BeSiAsP in I212121 by DFT-HSE06 → theoretical band gap 1.52 eV
ordered In0.75Al0.25P in I-42m by DFT-HSE06 → theoretical band gap 2.05 eV [observed: In0.75Al0.25P (alloy, P63mc): band gap = 2.05 eV (nanostructure, 300 K, cathodoluminescence)]
ordered CuInSe1.5S0.5 in C2 by DD-r2SCANH with spin-orbit coupling → theoretical band gap 0.62 eV [observed: CuInSe1.5S0.5 (alloy, I-42d): band gap = 1.0 eV (film, spray pyrolysis)]
K2VF5 in P4/mmm by DFT-r2SCAN → theoretical band gap 1.20 eV
TbLiRb2Cl6 in Fm-3m by DFT-HSE06 (remark: 4f levels left out) → theoretical band gap 6.41 eV
Sr2Ga2O5 in Pbca by DFT-HSE06 → theoretical band gap 4.82 eV
hemusite (MoSnCu6S8) by DD-r2SCANH with spin-orbit coupling → theoretical band gap 1.64 eV
Li6Si2O7 in P-421m by r2SCAN+rVV10 → theoretical band gap 5.53 eV
lanthanum oxytelluride in P-3m1 by DFT-HSE06 → theoretical band gap 2.05 eV
Zn2Cu3Ca in P6/mmm by DFT-r2SCAN → theoretical band gap 0.00 eV
Y3Sb5O12 in I-43m by DFT-HSE06 → theoretical band gap 4.24 eV
Ba2SiTe4 in P2_1/m by DFT-HSE06 → theoretical band gap 1.84 eV
Ag3TeSe in R32 by DFT-HSE06 → theoretical band gap 0.00 eV
In7GeIrO8 in F-43m by r2SCAN+rVV10 → theoretical band gap 0.79 eV
Al2MgSiN4 in I-42m by an optimally tuned hybrid → theoretical band gap 5.28 eV
SrLaMgRuO6 in P21 by DFT-r2SCAN → theoretical band gap 1.20 eV
MgSr2Li4Ge2N6 in C2/m by DFT-HSE06 → theoretical band gap 3.71 eV
K3NO4 in Pnma by DD-r2SCANH → theoretical band gap 7.94 eV
β-lithium phosphate in Pmn2_1 by DFT-HSE06 → theoretical band gap 7.99 eV [observed: Li3PO4 (Pnma): optical gap = 8.37 eV (single crystal, 78 K, optical absorption edge at K = 100 cm-1)]
diamond (carbon) by DFT-HSE06 → theoretical band gap 5.30 eV [observed: band gap = 5.47 eV (diamond II)]
Sr5Al6O14 in Cmc21 by an optimally tuned hybrid with spin-orbit coupling → theoretical band gap 7.17 eV
RhSbS in P2_13 by DFT-HSE06 → theoretical band gap 1.50 eV
antiperovskite Sr3GeO in Pnma by DFT-HSE06 → theoretical band gap 0.76 eV
Cu2MgSiSe2S2 in Pmn21 by DFT-HSE06 → theoretical band gap 2.44 eV